Simulation summary

With DFT-PBEsol, we obtain for the Mo-Ni-Co compound Mo2NiCo (space group P3m1, #156) a volume of 13.0 Å3/atom.
With PBE0@PBE, we obtain for a sheet of ZrSn3S8 (+1.5% uniaxial strain in its plane, at right angles to a shortest lattice vector, other dimensions held) an ionization energy of 7.60 eV.
Calculations on cubic perovskite SZO (at 5 GPa) with GW (G₀W₀@PBE) yield a calculated electronic band gap of 4.97 eV.
Calculations on the Ti-W-Al compound TiWAl (space group Fmm2, #42) with LAK yield a DOS within ~0.2 eV of E_F of 0.718 states/eV per atom.
With LDA (VWN), we obtain for ZrVTa2Ti2C6 (space group P3m1, #156) (-3% biaxial strain in the (0001) plane) a DOS within ~0.4 eV of E_F of 0.305 states/eV per atom.
With DFT-r2SCAN, we obtain for calcite lutetium borate (space group R-3c, #167) (-2% biaxial strain in the (0001) plane) a unit cell dimension a of 4.829 Å, a c lattice constant of 16.59 Å, a D_calc of 6.951 g/cm3, an avg. NN distance r_NN of 1.543 Å, a shortest O–neighbor distance in the first coordination shell of 1.374 Å and a d_max from O to its first coordination shell of 1.374 Å. Measurements on unstrained LuBO3 (calcite type, R-3c) find a = 4.913, c = 16.214 Å. Measurements on unstrained LuBO3 (phase not stated) find a density of 6.9 g/cm³.
With DFT-r2SCAN, we obtain for Ba2SnTiO6 (barium tin titanium oxide) (space group P4mm, #99) an E_f of -2.96 eV atom⁻¹.
With DFT-PBEsol, we obtain for WTiO4 (tungsten titanium oxide) (space group I-4m2, #119) (at 20 GPa) a volume change of -8.947 %.
With DFT-PBEsol, we obtain for Sn2GeSiO8 (space group Cmm2, #35) a reciprocal of the direction-averaged inverse hole effective mass of 1.474 m0, a VRH shear modulus G of 116.6 GPa, a VRH-averaged elastic modulus E of 296.9 GPa, a Poisson's ratio ν_H in the Hill approximation of 0.273 and an aggregate compressional wave velocity V_P of 7.734 km s⁻¹.
With DFT-PBEsol, we obtain for Sr2TiCoO6 (strontium titanium cobalt oxide) (space group P4/mmm, #123) (+1.5% uniaxial strain along [001]) (remark: doubtful: the k-mesh, or the interpolation on it, may be too coarse) a net spin moment of 0.17 μ_B/atom.
With PET-OMAD-S (machine-learned potential), we obtain for TaWCN (space group P31m, #157) a frequency of the lowest Γ-point optical mode (negative values denote imaginary frequencies) of 151.9 1/cm.
Calculations on the Ti-Au compound TiAu2 (space group I4/mmm, #139) with DFT-r2SCAN yield a volume of 16.9 Å3/atom. In the lab, it shows a volume of 16.74 Å³/atom (diffraction).